First-principles data

trigonal In$_6$PAs$_3$Sb$_2$ (space group P3m1) by PBE+D3 (remark: doubtful: it includes the strain energy of another functional's geometry) -> enthalpy of formation -0.2 eV per atom
orthorhombic SnGeSi$_2$O$_8$ (space group Cmm2), (100) biaxial strain, ε = +1.6% by DFT-r2SCAN -> calculated E$_g$ 2.8 eV
cubic As (arsenic) (space group Pm$\bar{3}$m) by DFT-r2SCAN -> V/N 20 Å³ per atom [lab value: As (R-3m): volume 21.30 Å³/atom (4 K, diffraction)]
rhombohedral GeSi$_7$ (space group R3m) by DFT-PBE (remark: doubtful: it includes the strain energy of another functional's geometry) -> enthalpy of formation 0.0 eV per atom
tetragonal BaAl$_2$HfO$_6$ (space group P4/mmm), pressurized to 5 GPa by optB86b-vdW -> calculated direct band gap 2.570 eV
cubic Ag$_2$CdPb (space group F$\bar{4}$3m) by PET-OMat-S (machine-learned potential) -> elastic tensor component C$_{11}$ 41.75 GPa, elastic tensor component C$_{12}$ 62.48 GPa, elastic tensor component C$_{44}$ 4.36 GPa
trigonal GaAl$_2$SbAs$_2$ (space group P3m1) by DFT-PBE -> elastic tensor component C$_{44}$ 30.61 GPa, Poisson's ratio (Hill) 0.252, theoretical Vickers hardness (H$_v$, empirical model) 5.082 GPa, aggregate compressional wave velocity V$_P$ 4.894 km/s, aggregate shear-wave velocity V$_S$ 2.818 km/s, Debye characteristic temperature from elastic data 315.2 K
cubic Cs$_3$Rb (space group Fm$\bar{3}$m), (111) biaxial strain, ε = +2% by PW91 -> density of states within about 0.2 eV of the Fermi energy 0.732 states/eV per atom, average v$_F$ 5.955 10⁵ m/s
CO2 (space group Ima2) by HSE06@PBE -> calculated E$_g$ 9.4 eV
ferroelectric LN, (0001) biaxial strain, ε = -1.5% by SCAN -> hole effective mass (harmonic mean over directions) 1.780 m_e
monoclinic Sn$_2$GeSi$_3$N$_8$ (space group Pm), (001) biaxial strain, ε = -3% by DFT-PBEsol -> V/N 12 Å³ per atom
NiClI, sheet, ε$_{biax}$ = -0.5% in plane by LDA+U -> largest atomic spin magnetic moment 1.480 μ_B
tetragonal Zr$_2$GeSiO$_8$ (space group P$\bar{4}$m2), (100) biaxial strain, ε = -1.5% by DFT (LDA) (remark: doubtful) -> hole effective mass (harmonic mean over directions) 2.518 m_e
tetragonal FeNiSi$_4$ (space group P4/mmm) by DFT-r2SCAN -> density of states within about 0.2 eV of the Fermi energy 0.382 states/eV per atom
CaPbTi2O6 (space group I4mm) by DFT-PBE (remark: doubtful) -> electron effective mass m* 0.90 m_e
211 MAX phase Nb$_2$CAl by DFT-r2SCAN -> density 6.412 g/cm³, mean nearest-neighbor separation 2.355 Å, length of lattice vector a 3.104 Å, unit-cell parameter c 13.96 Å, Al-site bond length averaged over the 6 nearest neighbours 2.870 Å [lab value: density 6.5 g/cm³, a = 3.1, c = 13.8 Å (MAX phase)]
zinc blende gallium(III) phosphide (space group F$\bar{4}$3m) by DFT-PBEsol -> density 4.157 g/cm³, mean nearest-neighbor separation 2.355 Å, length of lattice vector a 5.439 Å, P-site bond length averaged over the 4 nearest neighbours 2.355 Å [lab value: density 4.138 g/cm³ (zinc blende), a = 5.451 Å (zincblende, 300 K)]
double perovskite K$_2$AgSbCl$_6$, pressurized to 4 GPa by PET-OMat-S (machine-learned potential) (remark: without LO-TO splitting) -> highest phonon wavenumber at q = 0 (without LO–TO splitting) 322 1/cm
AlB2-type lutetium diboride by PBE+rVV10L -> V/N 11 Å³ per atom [lab value: volume 11.26 Å³/atom (diffraction)]
trigonal MgGeN$_2$ (magnesium germanium nitride) (space group P3m1) by PET-OMat-S (machine-learned potential) -> enthalpy of formation -0.4 eV per atom
ZnSnCl$_6$, sheet, keeping the ZnGeCl$_6$ lattice by DFT-r2SCAN (remark: doubtful) -> electron effective mass m* 1.81 m_e
LiBiO2 (space group P4mm), +1.5% biaxial strain in the (100) plane by MACE-MPA-0+D3(BJ) (machine-learned potential) -> V/N 15 Å³ per atom [lab value: unstrained LiBiO2 (Ibam): volume 14.51 Å³/atom (diffraction)]
rhombohedral Hf$_2$CN (space group R$\bar{3}$m), +3% uniaxial deformation along [0001] by CHGNet 0.3.0 (machine-learned potential) -> elastic strain energy 8.037 meV/atom, uniaxial tensile stress (negative in compression) 6.647 GPa
monoclinic Sr$_2$HfZrO$_6$ (space group P2$_1$/c), (001) biaxial strain, ε = +2.4% by DFT-PBEsol -> calculated E$_g$ 3.6 eV